DFT results

magnesium zinc selenide (Mg5Zn3Se8) (R3m, no. 160) | MACE-MPA-0+D3(BJ) (machine-learned potential) (remark: without LO-TO splitting) | top optical phonon 343 cm-1
tetragonal rutile SnO2, +3% uniaxial strain along [001] | rigid-ion Morse (force field) (remark: without LO-TO splitting) | top optical phonon 852 cm-1; vs experiment: unstrained SnO2 (rutile, P42/mnm): highest zone-centre phonon 776 cm⁻¹ (single crystal, B2g, Raman)
manganese iron copper germanide (MnFe2CuGe2) (P3m1, no. 156) | MACE-MPA-0 (machine-learned potential) | shear modulus (Hill average) 39.87 GPa | Young's modulus (Hill average) 107.3 GPa | elastic constant C11 210.8 GPa | elastic constant C12 114.5 GPa | elastic constant C13 58.71 GPa | elastic constant C33 173.6 GPa
strontium zirconium tin oxide (Sr2ZrSnO6) (P4mm, no. 99) | SevenNet-0 (machine-learned potential) | elastic constant C44 27.43 GPa | Poisson's ratio (Hill average) 0.323 | longitudinal speed of sound in a polycrystal 6.198 km/s | transverse speed of sound in a polycrystal 3.168 km/s | elastic Debye temperature 434.3 K
zinc blende ZnS (F-43m, no. 216) | HSE | calculated band gap 3.32 eV; vs experiment: band gap 3.8 eV (zincblende, direct)
gallium sulfide (GaS), nanosheet, +6% uniaxial strain in its plane, at right angles to a shortest lattice vector, other dimensions held | PBE0@PBE | ionization energy 6.99 eV
barium titanium oxide (BaTiO3) (Amm2, no. 38), -0.8% biaxial strain in the (001) plane | PET-MAD-S 1.6 (machine-learned potential) | volume 12.9 Å³/atom; vs experiment: unstrained BaTiO3 (Amm2): volume 12.87 Å³/atom (diffraction)
barium zirconium titanium oxide (Ba3ZrTi2O9) (P4mm, no. 99) | WC | calculated smallest direct gap 2.059 eV
hcp Re | GGA-PBEsol | density 21.25 g/cm³ | mean distance to the nearest neighbour 2.731 Å | lattice constant a 2.750 Å | lattice constant c 4.443 Å | mean distance from the Re site to its 12 nearest neighbours 2.740 Å; vs experiment: density 21 g/cm³ (hexagonal, 293.15 K), a = 2.76, c = 4.458 Å (293 K)
lithium bismuth chloride (LiBiCl6) (R-3, no. 148) | GGA-PBEsol | bulk modulus 15 GPa
SnGeSiN4 (Pm, no. 6), -1% biaxial strain in the (100) plane | GGA-PBE | volume 12.9 Å³/atom
cubic SrTiO3 (Pm-3m, no. 221), +1.6% uniaxial strain along [111] | PET-OMAD-S (machine-learned potential) (remark: without LO-TO splitting) | top optical phonon 523 cm-1; vs experiment: unstrained SrTiO3 (cubic perovskite, Pm-3m): highest zone-centre phonon 546 cm⁻¹ (earlier experimental reports)